First-principles data

Within LDA, Mg₂LaNbO₆ (space group R3, No. 146) is found to have a formation energy of -3.30 eV/atom. InGa3Al2P6 (space group Cm) was studied in HSE06, where its formation energy equals -0.54 eV/atom. Within rev-vdW-DF2, ordered InAs₀.₆Sb₀.₄ (space group R3m, No. 160) (remark: doubtful: it includes the strain energy of another functional's geometry) is found to have a formation energy of -0.11 eV/atom. Cs₂CaCd₂S₄ (space group C2/m, No. 12) was studied in vdW-DF3-opt1 (remark: doubtful: it includes the strain energy of another functional's geometry), where its formation energy equals -1.33 eV/atom. Within TPSS, Ba₂HgCu (space group R3m, No. 160) (remark: doubtful: it includes the strain energy of another functional's geometry) is found to have a formation energy of -0.21 eV/atom. hafnium silicate (HfSiO₄) (space group F-43m, No. 216) was studied in mBEEF, where its formation energy equals -3.39 eV/atom. In the lab, HfSiO4 (hafnon (zircon structure), I41/amd) shows a formation enthalpy of -2050.6 kJ/mol (298 K, drop solution calorimetry). Within PET-OMat-S (machine-learned potential), Cd₄SSe₂Te (space group I-42m, No. 121) is found to have a formation energy of -0.58 eV/atom. Within PET-MAD-S 1.6 (machine-learned potential), SrGeTe₂ (space group R-3m, No. 166) is found to have a formation energy of -0.97 eV/atom. Within r²SCAN, Zr₂PdAl₃ (space group R-3m, No. 166) is found to have a formation energy of -0.75 eV/atom. Within PBEsol, CdMg₄S₂Se₃ (space group R3m, No. 160) is found to have a formation energy of -1.14 eV/atom. Within r²SCAN, SrCa₂LaNi (space group P4/mmm, No. 123) is found to have a formation energy of -0.07 eV/atom. In₃AlSb₂Te₆ (space group C2/m, No. 12) was studied in HSE06, where its formation energy equals -0.23 eV/atom. RbAlBr₃Cl₃ (space group P1, No. 1) was studied in PBEsol, where its formation energy equals -1.28 eV/atom. Within r²SCAN, Ba2AsI (space group R-3m) is found to have a formation energy of -1.82 eV/atom. NbCo4Al5 (space group P4/mmm) was studied in SCAN, where its formation energy equals -0.62 eV/atom. Within PET-OMat-S (machine-learned potential), dinickel silicide (Ni₂Si) (space group P-62m, No. 189) is found to have a formation energy of -0.54 eV/atom. Measurements on Ni2Si (δ, orthorhombic, Pnma) find a formation enthalpy of -33.6 kcal/mol. Within LDA, CaMgW2O8 (space group I-4) is found to have a formation energy of -2.79 eV/atom. Within LDA, Mg₂Pt₃Zn₃ (space group Amm2, No. 38) (remark: doubtful: it includes the strain energy of another functional's geometry) is found to have a formation energy of -0.61 eV/atom. Within LDA, Zr₃S₅Te (space group P3m1, No. 156) is found to have a formation energy of -1.55 eV/atom. Within r2SCAN+SOC, ZrTi₂Ru₃ (space group P4/mmm, No. 123) is found to have a formation energy of -0.77 eV/atom. Within revTPSS, SnCoGe (space group F-43m, No. 216) is found to have a formation energy of -0.12 eV/atom. Y₂Al₂Se (space group R-3m, No. 166) was studied in BLYP (remark: doubtful: it includes the strain energy of another functional's geometry), where its formation energy equals -1.06 eV/atom. Within SevenNet-l3i5 (machine-learned potential), YNi₃Zn₂ (space group P6/mmm, No. 191) is found to have a formation energy of -0.41 eV/atom. Within LDA, Pt2Al3 (space group P-3m1) is found to have a formation energy of -1.03 eV/atom. Experiment gives Pt2Al3 (P-3m1) a formation enthalpy of -475 kJ/mol (quoted from the de Boer and Pretorius compilations).